First-principles data

[PBEsol] tetragonal ordered Sc0.5Ga0.5N (space group #115): cell volume per atom = 12.8 Å^3/atom
[Stillinger-Weber (force field)] cadmoselite (cadmium selenide): cell volume per atom = 27.7 Å^3/atom [experimental value: volume 28.05 Å³/atom (diffraction)]
[PET-OMAD-S (machine-learned potential)] zinc-blende magnesium sulfide: cell volume per atom = 22.5 Å^3/atom [experimental value: MgS (Fm-3m): volume 17.61 Å³/atom (diffraction)]
[SCAN] rock-salt NaBr (space group Fm-3m): cell volume per atom = 26.0 Å^3/atom [experimental value: volume 26.64 Å³/atom (diffraction)]
[r²SCAN] hexagonal ZrC2 (space group #191): cell volume per atom = 9.8 Å^3/atom
[LDA] trigonal AgAl (space group #164): cell volume per atom = 15.8 Å^3/atom [experimental value: AgAl (R-3m): volume 17.18 Å³/atom (diffraction)]
[GFN1-xTB (tight binding)] beta1-trinickel silicide, +1.6% uniaxial strain along [111]: cell volume per atom = 12.7 Å^3/atom
[PBEsol] hcp rhenium (space group #194), -1.2% biaxial strain in the (0001) plane: cell volume per atom = 14.3 Å^3/atom [experimental value: unstrained Re (P63/mmc): volume 14.71 Å³/atom (diffraction)]